Simulation summary

La3Sn2Si (Pnma); DFT-r2SCAN; average volume per atom: 30.1 Å³/atom
Sr2RuO3Br (Pmc21); r2SCAN+rVV10; average volume per atom: 16.6 Å³/atom
FeCl2F (Immm); r2SCAN+rVV10; average volume per atom: 19.3 Å³/atom
Rb2CuTi2F12 (C2/m); r2SCAN+U; average volume per atom: 16.1 Å³/atom
La3Yb2Sb3As (P63/mcm); DFT-r2SCAN; average volume per atom: 30.2 Å³/atom
LiLa(CN2)2 (C2/c); DFT-r2SCAN; average volume per atom: 12.4 Å³/atom
LuScO3 (Cmcm); DFT-HSE06; average volume per atom: 11.5 Å³/atom
Hg9Te (P21); DFT-PBEsol; average volume per atom: 25.8 Å³/atom
WP2 (Cmc21); r2SCAN+rVV10; average volume per atom: 14.7 Å³/atom; vs experiment: volume = 14.64 Å³/atom (diffraction)
BaFe2O2S2 (C2/m); DFT-r2SCAN; average volume per atom: 20.9 Å³/atom
shandite-type Pd3Pb2S2; DFT-r2SCAN; average volume per atom: 21.0 Å³/atom
UPd2Si2 (I4/mmm); DFT-r2SCAN; average volume per atom: 17.2 Å³/atom; vs experiment: volume = 17.67 Å³/atom (diffraction)